| formula | space group | system | expt. | method | volume per atom [Å³/atom] |
|---|---|---|---|---|---|
| CsCuSe | Cmcm, No. 63 | uniaxially strained by +2.4% along [100] | - | r2SCAN | 37.2 |
| zinc-blende GaN | - | -2.4% biaxial strain parallel to (001) | unstrained GaN (P63mc): volume = 11.52 Å³/atom (diffraction) | PBEsol | 11.1 |
| CaMgAsCl | R-3m | - | - | r2SCAN+D3(BJ) | 24.2 |
| beta-cristobalite SiO2 | I-42d, No. 122 | - | SiO2 (P3221): volume = 12.56 Å³/atom (298 K, diffraction) | non-SCC DFTB (tight binding) | 14.1 |